Cd4PbTe5 (No. 166) (pressurized to 4.5 GPa) was studied in LDA (remark: doubtful), where its density of states within about 0.2 eV of the Fermi level equals 0.302 states/eV per atom.
SnPt2S3Se3 (No. 156) was studied in rVV10, where its calculated smallest direct gap equals 0.765 eV.
V4TiC5 (No. 166) (+2% isotropic strain within the (0001) plane) was studied in r²SCAN, where its strain normal to the (0001) plane equals -1.039 %.
Pb6CdSnTe8 (No. 10) was studied in r²SCAN, where its mean distance from the Te site to its 6 nearest neighbours equals 3.231 Å.
Sb2Si3S9 (No. 176) (-2% isotropic strain within the (0001) plane) was studied in PET-MAD-S 1.6+D3(BJ) (machine-learned potential), where its volume equals 25.3 Å³ per atom.
Within PBEsol, La2Ni3MnSi4 (No. 115) (using the La2Ni3MnGe4 cell parameters) is found to have an elastic Debye temperature of 385.7 K.
LaBr3 (No. 148) was studied in HSE06+D3, where its volume equals 41.8 Å³ per atom. In experiments on LaBr3 (P63/m), the volume is 30.98 Å³/atom (diffraction).
Within HSE06, Pd3Al (No. 139) is found to have a density of states within about 0.2 eV of the Fermi level of 0.293 states/eV per atom and a mean Fermi velocity of 8.428 10⁵ m/s.
Within mBEEF, In4Bi3PS4 (No. 8) (remark: doubtful: it includes the strain energy of another functional's geometry) is found to have a formation energy of -0.33 eV per atom.
ordered RbNaLiSb0.5P0.5 (No. 6) was studied in PBEsol, where its formation energy equals -0.40 eV per atom.
SrCaTiO4 (No. 63) was studied in EV93 (remark: doubtful), where its mean electron effective mass equals 0.66 electron masses.
Within PBEsol+SOC, Sc2MnCuC (No. 123) (remark: not the ground state) is found to have a net magnetic moment of 0.26 μB per atom.
ordered Al0.5Ga0.5 (No. 166) (-1% isotropic strain within the (0001) plane) was studied in AM05 (remark: doubtful: the k-mesh, or the interpolation on it, may be too coarse), where its volume equals 16.4 Å³ per atom.
Ba3FeSn2O9 (No. 164) (uniaxial strain ∥ [11-20]: -1.6%) was studied in PBEsol+DMFT, where its largest lasting moment of a d shell in the paramagnet equals 3.890 μB and its largest instantaneous moment of a d shell equals 4.022 μB.
Within PBEsol, rhombohedral BaBiO3 (+1.2% shear, axes [0001] and [11-20]) (remark: doubtful: the cells may differ in a second way, such as a distortion that only some of them made, so their differences needn't come from the stated change) is found to have an energy relative to the unstrained cell of -0.881 meV/atom.
Within PET-MAD-S 1.6+D3(BJ) (machine-learned potential), Cu2HgSiTe3S (No. 7) (remark: without LO-TO splitting) is found to have a highest zone-center phonon frequency of 463 cm⁻¹.